First-principles data

Calculations on tetragonal Cs2SbOF5 (I4mm, tetragonal) with r2SCAN+D3(BJ)-ATM (remark: without LO-TO splitting) yield a top zone-centre optical mode of 796 cm-1. With DFT-PBEsol, we obtain for orthorhombic Ca2CuO3 (Immm, orthorhombic) (biaxially strained by -1% in the (100) plane) (remark: without LO-TO splitting) a top zone-centre optical mode of 692 cm-1. In experiments on unstrained Ca2CuO3 (Immm), the highest zone-centre phonon is 670 cm⁻¹ (powder, FTIR transmission). With DFT-HSE06, we obtain for NbNi2 (P6/mmm) (on the lattice of MoNi2) an average DOS within approximately ±0.2 eV of the Fermi level of 0.677 states/eV per atom and a maximum local spin moment of 0.009 μB. With DFT-PBEsol, we obtain for rhombohedral NaIH6 (R-3m, rhombohedral) (remark: without LO-TO splitting) a top zone-centre optical mode of 1584 cm-1. Calculations on orthorhombic ordered InAs0.4Sb0.6 (Imm2, orthorhombic) (-4.5% biaxial (001) strain at constant perpendicular cell length) with DFT-PBEsol (remark: without LO-TO splitting) yield a top zone-centre optical mode of 238 cm-1. Calculations on Pd3Co2CuIn6 (R-3) with DFT-r2SCAN yield an average DOS within approximately ±0.4 eV of the Fermi level of 0.554 states/eV per atom. With DD-RSH-CAM, we obtain for trigonal ZnSe (P3m1, trigonal) a computed energy gap of 3.03 eV. In experiments on ZnSe (cubic, F-43m), the band gap is 2.8 eV. Calculations on ZrTi3N4O2 (Amm2) with DFT-r2SCAN yield a Ti–neighbour distance averaged over the 5 closest atoms of 1.978 Å.